Simulation summary

Compound & Symmetry & experiment & Theory & Remark & Result \\
\hline
CaMgZnN2 & No. 164 & CaMgZnN2 (alloy, P-3m1): band gap = 2.45 eV (300 K, band-to-band photoluminescence peak) & HSE06 & - & calculated least direct gap 2.41 eV \\
RbIBr2 (rubidium dibromoiodide) & No. 11 & - & HSE06 & - & calculated least direct gap 2.79 eV \\
CaNb2O6 (calcium metaniobate) & No. 162 & CaNb2O6 (orthorhombic, Pbcn): density = 4.78 g/cm³ (single crystal, X-ray density, X-ray diffraction) & HSE06 & - & calculated least direct gap 5.27 eV; density 4.47 g/cm³; energy above competing phases 32 meV/atom \\
CaTiF6 & Fm-3m & - & HSE06 & - & calculated least direct gap 7.06 eV \\
ZnNH (zinc imide) & No. 29 & - & HSE06 & - & calculated least direct gap 1.95 eV \\
NaLi2CoF6 & R3 & - & r²SCAN+U & - & calculated least direct gap 2.45 eV \\
LuCrF6 & No. 148 & - & r²SCAN+U & - & calculated least direct gap 4.29 eV \\
Li4WO5 & I4 & Li4WO5 (P-1): band gap = 4.12 eV (powder, UV-Vis diffuse reflectance) & HSE06 & - & calculated least direct gap 4.91 eV; calculated band gap with spin-orbit coupling 4.74 eV \\
GaSbO4 (gallium antimonate) & No. 31 & GaSbO4 (rutile, P42/mnm): density = 6.54 g/cm³ & HSE06 & - & calculated least direct gap 2.32 eV; density 5.77 g/cm³ \\
NdN (neodymium nitride) & No. 225 & - & HSE06 & 4f levels left out & calculated least direct gap 0.66 eV \\
RaSe & Cmcm & - & HSE06 & - & calculated least direct gap 2.90 eV \\
NaNbMoO6 & No. 4 & - & r²SCANh & - & calculated least direct gap 3.45 eV; density 4.53 g/cm³ \\
pyrite-type germanium dioxide & - & GeO2 (rutile, P42/mnm): band gap = 4.68 eV & HSE06 & - & calculated least direct gap 3.06 eV \\
CdInGaSe4 & No. 82 & - & r2SCAN & - & calculated least direct gap 1.66 eV \\
CeCu2P2 & P-3m1 & - & r2SCAN & - & calculated least direct gap 0.53 eV \\
K2BaTa2O7 & I4/mmm & - & HSE06 & - & calculated least direct gap 3.93 eV; calculated band gap with spin-orbit coupling 3.57 eV \\